DFT results

* orthorhombic O3RuSr (No. 74): DFT (r2SCAN) cell volume per atom 12.2 Å^3/atom; vs measured: O3RuSr (Pnma): volume 12.08 Å³/atom (diffraction)
* monoclinic Al3Ga2O8 (No. 12), uniaxial [100] strain of -0.5%: DFT (r2SCAN) cell volume per atom 9.7 Å^3/atom
* orthorhombic Cu7Ni5 (No. 65): DFT (PBEsol) cell volume per atom 10.9 Å^3/atom
* rock-salt InSe, pressure: 1.5 GPa: DFT (r2SCAN) cell volume per atom 24.6 Å^3/atom
* tetragonal CrCu3La2P4 (No. 115): PET-OMat-S (machine-learned potential) cell volume per atom 17.2 Å^3/atom
* Ca2IrGaO6 (C2/m), -0.75% biaxial strain in the (010) plane: MACE-MPA-0 (machine-learned potential) cell volume per atom 11.6 Å^3/atom
* TaN (P63/mmc): PET-OMat-S (machine-learned potential) cell volume per atom 10.9 Å^3/atom; vs measured: TaN (P6/mmm): volume 11.28 Å³/atom (diffraction)
* monoclinic GaIn3SSe3 (No. 8): MACE-MPA-0+D3(BJ) (machine-learned potential) cell volume per atom 28.1 Å^3/atom
* monoclinic Au4BaPb4Sr3 (No. 12): DFT-LDA (remark: doubtful: it relaxed to a cell whose proportions differ from the given one's by over 8%) cell volume per atom 26.8 Å^3/atom
* tetragonal CaMgRb2Sb2 (No. 115), uniaxial [001] strain of +0.5%: hybrid DFT (HSE06) cell volume per atom 37.6 Å^3/atom
* alpha-AgSbS2 (C2/c), -1.2% biaxial strain in the (100) plane: PET-OMat-S (machine-learned potential) cell volume per atom 24.2 Å^3/atom; vs measured: unstrained AgSbS2 (C2/c): volume 23.17 Å³/atom (diffraction)
* tetragonal O3W (No. 129): DFT (r2SCAN) cell volume per atom 14.0 Å^3/atom; vs measured: volume 13.83 Å³/atom (diffraction)
* C10H15N3O8 (P1), at 4 GPa: HSE06+D3 cell volume per atom 7.4 Å^3/atom; vs measured: C10H15N3O8 (P1) at ambient pressure: volume 8.78 Å³/atom (291 K, diffraction)
* tetragonal CdSSnTe (No. 119): PET-OMAD-S (machine-learned potential) cell volume per atom 25.3 Å^3/atom
* rhombohedral Al2CSn (No. 166): DFT (r2SCAN) cell volume per atom 16.1 Å^3/atom
* rock-salt GeS (Fm-3m): DFT (PBEsol) cell volume per atom 18.9 Å^3/atom; vs measured: GeS (Pnma): volume 20.54 Å³/atom (diffraction)